LDA gives orthorhombic ordered SnS$_{0.5}$Se$_{0.5}$ (space group #31) a ΔH$_f$ of -0.57 eV atom⁻¹. SevenNet-0 (machine-learned potential) gives tetragonal ordered Cd$_{0.5}$Zn$_{0.5}$S (space group #115) a ΔH$_f$ of -0.71 eV atom⁻¹. r²SCAN gives orthorhombic AuCuSn$_8$ (space group #21) (remark: doubtful: it includes the strain energy of another functional's geometry) a ΔH$_f$ of 0.07 eV atom⁻¹. SevenNet-l3i5 (machine-learned potential) gives YNbO2S2 (space group P-4m2) a ΔH$_f$ of -1.56 eV atom⁻¹. r²SCAN gives InGaAl2Sb4 (space group P-4m2) a ΔH$_f$ of -0.24 eV atom⁻¹. PW91 predicts that tetragonal ordered In$_{0.75}$Ga$_{0.25}$Se (space group #121) has a ΔH$_f$ of -0.48 eV atom⁻¹. PBE+D3(BJ) gives Sn2GeSiSe8 (space group Pmmm) (remark: doubtful: it includes the strain energy of another functional's geometry) a ΔH$_f$ of -0.01 eV atom⁻¹. PBEsol predicts that Tl3Br2I (space group P-6m2) has a ΔH$_f$ of -0.82 eV atom⁻¹. r²SCAN+rVV10 gives trigonal Hf$_3$Ta$_3$C$_4$ (space group #156) (remark: doubtful: it includes the strain energy of another functional's geometry) a ΔH$_f$ of -0.66 eV atom⁻¹. PBE predicts that monoclinic SnCdZn$_2$O$_4$ (space group #6) has a ΔH$_f$ of -1.17 eV atom⁻¹. r²SCAN predicts that orthorhombic PbGe$_2$Te$_3$ (space group #71) has a ΔH$_f$ of -0.13 eV atom⁻¹. r²SCAN gives D023 HfAl$_3$ a ΔH$_f$ of -0.44 eV atom⁻¹. Experiment gives it a formation enthalpy of -148 kJ/mol (powder, 300 K, high-temperature direct drop calorimetry). PBE+D2 gives trigonal Ge$_5$Si$_7$ (space group #156) (remark: doubtful: it includes the strain energy of another functional's geometry) a ΔH$_f$ of 0.03 eV atom⁻¹. PBEsol predicts that hexagonal ordered W$_{0.5}$Mo$_{0.5}$N (space group #194) has a ΔH$_f$ of -0.49 eV atom⁻¹. BLYP gives Pd3Pt3Si2 (space group Pmmm) a ΔH$_f$ of -0.27 eV atom⁻¹. rSCAN predicts that Pb2TiHfO6 (space group P4/mmm) (remark: doubtful: it includes the strain energy of another functional's geometry) has a ΔH$_f$ of -2.71 eV atom⁻¹. PBE gives rock-salt PbS (initially in the B1 phase) a ΔH$_f$ of -0.64 eV atom⁻¹. Experimentally, it has a formation enthalpy of -100.4 kJ/mol (298 K). PBEsol predicts that rhombohedral NbAg (space group #166) has a ΔH$_f$ of 0.26 eV atom⁻¹. PET-OMat-S (machine-learned potential) predicts that monoclinic AlB$_3$As$_4$ (space group #12) (remark: doubtful: it includes the strain energy of another functional's geometry) has a ΔH$_f$ of 0.32 eV atom⁻¹. r²SCAN+rVV10 predicts that an ultrathin sheet of MoReS$_4$ (remark: doubtful: it includes the strain energy of another functional's geometry) has a ΔH$_f$ of -0.66 eV atom⁻¹. WC gives trigonal NiCuMg (space group #156) a ΔH$_f$ of 0.16 eV atom⁻¹. PBEsol predicts that ilmenite-type MgSnO$_3$ (space group #148) (remark: doubtful: it includes the strain energy of another functional's geometry) has a ΔH$_f$ of -2.23 eV atom⁻¹. PET-OMat-S (machine-learned potential) gives Fe2Pt (space group P-3m1) a ΔH$_f$ of -0.02 eV atom⁻¹. optB88-vdW gives W3TaS5Se3 (space group P3m1) (remark: doubtful: it includes the strain energy of another functional's geometry) a ΔH$_f$ of -0.88 eV atom⁻¹.